Simulation summary

At the PBEsol level, Ca3BaS4 (space group Cmmm) shows an enthalpy of formation of -2.15 eV per atom.
According to r2SCAN+rVV10, rock-salt SrO has an average volume per atom of 17.1 Å³ per atom. In experiments on SrO (Fm-3m), the volume is 17.18 Å³/atom (diffraction).
According to LDA, Al4Ni2IrPt (space group Pmm2) has an electronic density of states near the Fermi level (within about 0.2 eV) of 0.341 states/eV per atom.
At the r2SCAN+D3(BJ) level, C16H10ZnN4S4 (space group C2) (-1% biaxial strain in the (010) plane) shows a calculated bandgap energy of 2.91 eV.
At the HSE12 level, Ni4Rh3PdAs2P2 (space group Fmm2) shows a calculated bandgap energy of 0.00 eV.
According to rVV10, C6H14P4O4Te2 (space group P-1) (+1.2% biaxial strain in the (001) plane) has an average volume per atom of 13.9 Å³ per atom.
According to r2SCAN+rVV10, C5RuSe5 (space group C2/c) (at 2 GPa) has a calculated bandgap energy of 1.06 eV.
According to PBEsol, YAg2AsO4 (space group P2/m) has an average volume per atom of 13.4 Å³ per atom.
According to LDA, Au2Rb2Cs2PAs (space group Pm) has a calculated bandgap energy of 0.77 eV.
According to evGW@r2SCAN, PbMg3SrN4 (space group P1) (Cm order with 46% unlike pairs) (remark: doubtful: a label or description may not fit the structure that was computed) has a calculated bandgap energy of 1.41 eV.
At the PBEsol level, Zn3MgSSe3 (space group P3m1) shows an enthalpy of formation of -0.81 eV per atom.
According to MS-B86bl, GaInAg2Pt4 (space group P4/mmm) (+2% biaxial strain in the (001) plane) has an electronic density of states near the Fermi level (within about 0.4 eV) of 0.290 states/eV per atom.